r2SCAN run on CuVF5 [C2/c] finished: magnetic moment = 0.00 Bohr magnetons per atom
r2SCAN run on Fe8Co3Pt [I4/mmm] finished: bulk modulus B = 200 GPa
r2SCAN run on Au2InSb [Pm] finished: volume per atom = 22.1 Å^3/atom
r2SCAN run on KNaS [Pnma] finished: lattice contribution to the thermal conductivity at 300 K, maximized over direction (Boltzmann equation, r2SCAN functional) = 2.35 W/(m K)
r²SCAN, Reuss's bound at 300 K run on AlB2-type CrB2 finished: B_R (300 K, r2SCAN) = 211.4 GPa; vs measured: bulk modulus = 228 GPa
HSE06 run on Ag3BO3-I finished: volume per atom = 14.5 Å^3/atom; vs measured: volume = 13.59 Å³/atom (diffraction)
r2SCAN run on CsCl-type PdBe finished: ΔE_f = -0.58 eV per atom
PBEsol run on IrZn5 [P3m1] finished: volume per atom = 13.9 Å^3/atom
r2SCAN run on EuDy2Ta2WN6 [Cmcm], (312) surface plane finished: surface energy σ = 1.61 J m⁻²
r²SCAN+rVV10 run on InGaSe3 [Cmc2_1] finished: density = 5.25 g/cm^3, decomposition energy (negative if stable) = 47 meV atom⁻¹, atomization energy per atom = 3.40 eV per atom
r2SCAN run on NdRhSe3 [Cmcm] finished: shear modulus μ = 51 GPa, elastic modulus = 129 GPa
r2SCAN run on Ca6Ta7N14 [P-1] finished: shear modulus μ = 138 GPa, elastic modulus = 335 GPa
r2SCAN run on BaPbHfTiS6 [P2_1/m] finished: calculated energy band gap = 0.77 eV
r2SCAN run on YOsBeB [Pna2_1] finished: volume per atom = 13.3 Å^3/atom
r2SCAN run on HfTa2As [Cmcm] finished: magnetic moment = 0.00 Bohr magnetons per atom
r2SCAN run on Cu8Al [I4/mmm] finished: calculated energy band gap = 0.00 eV
r²SCAN+U run on MgNi3CoO8 [P-1] finished: highest magnetic moment on any atom = 0.92 μB, magnetisation μ_0M = 0.09 T, energy by which FM order is favored over the best competing order = 214.5 meV per magnetic atom
HSE06 run on CaHgSi [F-43m] finished: calculated energy band gap = 0.36 eV
r2SCAN run on KNa2PO4 [Pna2_1] finished: ε_inf = 2.29, lowest zone-centre optical mode frequency = 34 cm-1, highest optical phonon frequency for q → 0 including the nonanalytic term = 1102 cm-1, average polar-mode frequency ⟨ω⟩ = 147 cm-1
r²SCAN with the coupling to phonons run on YB [R-3m] finished: Sommerfeld coefficient γ (r2SCAN, SOC-corrected where applicable) = 7.35 mJ/(mol K²)
r²SCAN+rVV10 run on Ga3OBr5 [P-1], (101) surface plane finished: surface energy σ = 0.14 J m⁻²
r²SCAN+U run on Ag2Zn2Fe(PO4)3 [Cc], temperature: 300 (remark: without scattering by spins) finished: lattice thermal conductivity along the most conductive direction at 300 K (BTE, r2SCAN+U) = 1.21 W/(m K), orientation-averaged κ_ph at 300 K with all elements monoisotopic (Boltzmann transport, r2SCAN with a Hubbard U correction) = 1.10 W/(m K), κ_L along a at 300 K (BTE, r2SCAN+U) = 1.19 W/(m K), b-axis κ_L at 300 K from the phonon BTE with r2SCAN+U = 0.90 W/(m K), phonon thermal conductivity in the c direction at 300 K from the BTE with r2SCAN+U force constants = 1.20 W/(m K)
r2SCAN run on HfSnO4 [P2_1/c], (001) surface plane finished: surface energy σ = 1.52 J m⁻²
HSE06 run on Sr2Bi2O5 [Pnma] finished: calculated minimum direct energy gap = 3.27 eV, calculated E_g (with SOC) = 3.16 eV